| crystal | space group | functional | result | measured |
|---|---|---|---|---|
| tetragonal Ba-Ca-La-Pt compound BaCaLa2Pt | P4/mmm, #123 | r2SCAN meta-GGA | absorption cross section per particle volume (C_abs/V) for a small sphere immersed in water, 400 to 700 nm 31 μm²/μm³; absorption cross section per particle volume (C_abs/V) for a small sphere immersed in water, 700 to 1350 nm 7.4 μm²/μm³ | - |
| tetragonal tungsten aluminum boride W2AlB2 | P4/mbm, #127 | r2SCAN meta-GGA | worst-axis ρ_0λ 17.9 ×10⁻¹⁶ Ω m² | - |
| D022 MoNi3 | I4/mmm, #139 | r2SCAN meta-GGA | V/N 11.6 Å^3/atom | MoNi3 (Pmmn): volume = 11.90 Å³/atom (diffraction) |
| Ba6Ca6Mg(CO3)13 | R3 | r2SCAN meta-GGA | electron occupation of the 5p subshell per barium atom 6.0; centroid of the occupied Ba 5p PDOS (E_VBM = 0) -10.59 eV; electron occupation of the 2p subshell per carbon atom 1.4; centroid of the occupied C 2p PDOS (E_VBM = 0) -5.99 eV; electron occupation of the 2p subshell per oxygen atom 4.9; centroid of the occupied O 2p PDOS (E_VBM = 0) -3.17 eV | - |
| hexagonal sodium calcium antimonide NaCaSb | P-62m, #189 | HSE06 hybrid DFT | computed E_gap 1.51 eV | - |
| triclinic C5H9NO3S | P-1, #2 | r²SCAN+rVV10 | electron occupation of the 2p subshell per nitrogen atom 3.2; centroid of the occupied N 2p PDOS (E_VBM = 0) -4.72 eV; electron occupation of the 3p subshell per sulfur atom 3.9; centroid of the occupied S 3p PDOS (E_VBM = 0) -2.67 eV | - |
| rhombohedral Mg-Pd-Al compound Mg16PdAl12 | R3m, #160 | r2SCAN meta-GGA | EFG V_zz (Pd) 1.87 ×10²¹ V/m²; asymmetry parameter of the electric field gradient at Pd 0.00; size of the Pd NMR quadrupolar coupling C_Q 29.8 MHz; max. NQR freq. (Pd) 8.93 MHz | - |
| rhombohedral zinc chromium vanadium oxide Zn2CrV3O8 | R-3, #148 | r²SCAN+U | shortest Zn–O distance 1.96 angstrom; shortest Cr–O distance 2.00 angstrom; shortest V–O distance 2.00 angstrom | - |
| cubic magnesium manganese sulfide Mg6MnS8 | Fm-3m, #225 | r2SCAN meta-GGA | electron occupation of the 3d subshell per manganese atom 5.3; centroid of the occupied Mn 3d PDOS (E_VBM = 0) -3.07 eV; electron occupation of the 3p subshell per sulfur atom 5.3; centroid of the occupied S 3p PDOS (E_VBM = 0) -2.21 eV | - |
| MgPt3B | C2 | r2SCAN meta-GGA | V/N 14.0 Å^3/atom | - |
| trigonal scandium chromium bromide ScCrBr6 | P-31c, #163 | HSE06 hybrid DFT | computed min. direct gap 3.30 eV | - |
| monoclinic Na3BP2 | P21/c, #14 | r2SCAN meta-GGA | pressure derivative of the band gap -11.7 meV/GPa; computed volume deformation potential of the band gap a_V 0.30 eV; computed direct band gap deformation potential ∂E_g,dir/∂ln V 0.27 eV; bulk modulus of elasticity 26.1 GPa | - |